Calculated properties

| Compound | Symmetry | Case | measured | Functional | Remark | Result |
|---|---|---|---|---|---|---|
| LaB3C3 | Cmme | - | - | r2SCAN | - | net magnetic moment 0.00 μB per atom |
| rhombohedral Pt2AsP3 | R-3 | (10-11)-oriented surface | - | r2SCAN+rVV10 | - | surface energy 1.71 J/m² |
| monoclinic Gd7HfV7SiO32 | Cm | - | - | HSE06 | - | formation energy -3.11 eV per atom |
| trigonal NaHf3SnB5 | P-3m1 | - | - | r2SCAN | - | net magnetic moment 0.00 μB per atom |
| triclinic Mn3Fe9Co | P1 | - | - | r2SCAN | - | formation energy 0.05 eV per atom |
| KBa3Sn2TaO10 | I4mm | - | - | r2SCAN | - | elongation of the equilibrium shape 1; share of the equilibrium shape on its main form of face 47 %; formation energy of a 5 nm particle -2.540 eV per atom |
| tetragonal CaZn2Sc11S10 | P4/nmm | - | - | r2SCAN | - | bulk modulus 93 GPa |
| orthorhombic Na3AlTe3 | Cmce | - | - | r2SCAN+rVV10 | - | bulk modulus 21 GPa |
| trigonal Zr35TaReAl17C18 | P3m1 | - | - | r2SCAN | - | volume 17.2 Å³ per atom |
| monoclinic CdS | C2/m | - | CdS (F-43m): volume 24.81 Å³/atom (diffraction) | r2SCAN+rVV10 | - | volume 27.9 Å³ per atom |
| triclinic Ba8Sr8Ca7GdBiMo7O48 | P1 | - | - | r2SCAN | - | bulk modulus 121 GPa |
| cubic LiPtAl2 | Fm-3m | - | - | r2SCAN | - | density 7.69 g/cm³; energy above competing phases -23 meV/atom; cohesive energy 4.50 eV/atom; states at Fermi level 0.23 per eV per atom |
| Li2Pt2B | P4/mbm | - | - | r2SCAN | - | net magnetic moment 0.00 μB per atom |
| cubic CoNiGa2 | Fm-3m | - | - | r2SCAN | - | volume 11.9 Å³ per atom |
| monoclinic NaCa3AlAs2Se2 | P2/m | - | - | r2SCAN+rVV10 | - | volume 24.3 Å³ per atom |
| triclinic Mg6Cd6Sn12BiP23 | P1 | (101)-oriented surface | - | r2SCAN | may be polar | surface energy 0.75 J/m² |
| tetragonal Ti2CuHg | P4mm | - | - | r2SCAN | - | bulk modulus 123 GPa |
| RaSn12Te13 | P1 | - | - | r2SCAN+rVV10 | - | formation energy -0.39 eV per atom |
| scheelite-type PbMoO4 | - | - | volume 14.88 Å³/atom (diffraction) | r2SCAN | - | volume 15.0 Å³ per atom |
| tetragonal Y2Mg3Ge3O12 | I41/acd | - | - | HSE06 | - | computed least direct gap 5.31 eV |
| monoclinic Na3YI2Br4 | P21/c | - | - | r2SCAN | - | volume 32.4 Å³ per atom |
| rhombohedral Zr6Ru6OsAl | R-3 | (41-50)-oriented surface | - | r2SCAN | - | surface energy 2.55 J/m² |
| K5In4I9 | I4/mmm | - | - | HSE06 with spin-orbit coupling | - | computed band gap 1.95 eV |
| monoclinic Sc7IrMo8O32 | C2/m | - | - | r2SCAN+U | - | bulk modulus 218 GPa |